| Compound | Space group | Case | Functional | Remark | Result | experiment |
|---|---|---|---|---|---|---|
| rhombohedral KNaBa2Br6 | R3 | +0.75% biaxial strain in the (0001) plane | PBEsol | without LO-TO splitting | highest zone-center phonon 132 cm-1 | - |
| MgBeSe2 | I-42d | - | AK13 | - | theoretical band gap 4.68 eV | - |
| ZrTiPt2Si2 | P-4m2 | - | r²SCAN+D3(BJ) | - | static dielectric constant 20.3 | - |
| SrLaAu2Sb2 | P-3m1 | - | LDA | - | density of states within about 0.2 eV of the Fermi level 0.366 states/eV per atom | - |
| cubic VCr | Pm-3m | - | PBEsol | - | density of states within about 0.4 eV of the Fermi level 1.022 states/eV per atom; shear modulus (Hill average) 61.08 GPa; Young's modulus (Hill average) 169.0 GPa; highest zone-centre vibration of the computed cell 323.9 cm⁻¹; energy of mixing from V and Cr in the Im-3m structure -86.53 meV/atom; Poisson's ratio (Hill average) 0.383 | - |
| cubic Li3N | Pm-3m | +2% uniaxial strain along [001] | r²SCAN | - | volume 14.7 Å³/atom | unstrained Li3N (P6/mmm): volume = 11.36 Å³/atom (diffraction) |
| trigonal Ca2MgSe3 | P-3m1 | - | r²SCAN | - | electron effective mass 0.43 m_e | - |
| GeBi2Te4 | R-3m | -2.4% uniaxial strain along [1-100] | HSE06 | - | theoretical band gap 0.95 eV | unstrained GeBi2Te4 (R-3m): band gap = 0.18 eV |
| trigonal MgZn5Se4Te2 | P31m | - | r²SCAN | - | volume 25.3 Å³/atom | - |
| rhombohedral BaClBr | R-3m | - | HSE06 | without LO-TO splitting | highest zone-center phonon 153 cm-1 | - |
| AgMgAlTe3 | Cm | - | PBEsol | - | electron effective mass 0.14 m_e | - |
| monoclinic Cd7Sn3 | C2/m | - | r²SCAN | - | lowest optical phonon at the zone centre (negative if imaginary) 29.74 cm⁻¹ | - |
| cubic Ba2ZrPdO6 | Fm-3m | - | PBEsol | doubtful | electron effective mass 0.38 m_e | - |
| rhombohedral ordered CGe0.5Si3.5 | R3m | - | SevenNet-0 (machine-learned potential) | - | formation energy 0.25 eV/atom | - |
| trigonal Sn4ZrS4Se6 | P3m1 | - | LDA | - | hole mass (harmonic mean over directions) 0.656 m_e | - |
| HfVTi2N4 | I4/mmm | - | PBEsol | not the ground state; doubtful | formation energy -1.68 eV/atom | - |
| SrMg3Si2 | Pn-3m | - | r²SCAN | - | formation energy -0.07 eV/atom | - |
| tetragonal Cu2InGaTe4 | I-42m | +0.5% biaxial strain in the (001) plane | r²SCAN | - | strain normal to the (001) plane -0.572 % | - |
| orthorhombic La3TaO7 | C222_1 | - | r²SCAN | without LO-TO splitting | highest zone-center phonon 815 cm-1 | - |
| monoclinic Sn2TaSe4Te2 | C2/m | - | rVV10 | - | density 6.443 g/cm³; mean distance to the nearest neighbour 2.727 Å; lattice constant a 14.04 Å; lattice constant b 3.820 Å; lattice constant c 9.634 Å; β of the conventional cell 99.29 ° | - |
| hexagonal V4AlSnC2 | P-6m2 | - | PBEsol | - | lowest optical phonon at the zone centre (negative if imaginary) 92.17 cm⁻¹ | - |
| trigonal MgYCuP2 | P3m1 | - | LDA (VWN) | doubtful: the gap is so narrow that the bands may be crossed or inverted | theoretical smallest direct gap 1.100 eV | - |
| BaSrAsI | R3m | - | LDA | doubtful | hole mass (harmonic mean over directions) 0.612 m_e | - |
| ZrV3 | Fm-3m | on the lattice of TiV3 | PBEsol | - | density of states within about 0.2 eV of the Fermi level 1.560 states/eV per atom; mean Fermi velocity 3.694 10⁵ m/s; Drude plasma energy (mean over directions) 6.787 eV; resistivity times mean free path, ρλ (mean over directions) 4.609 10⁻¹⁶ Ω m² | - |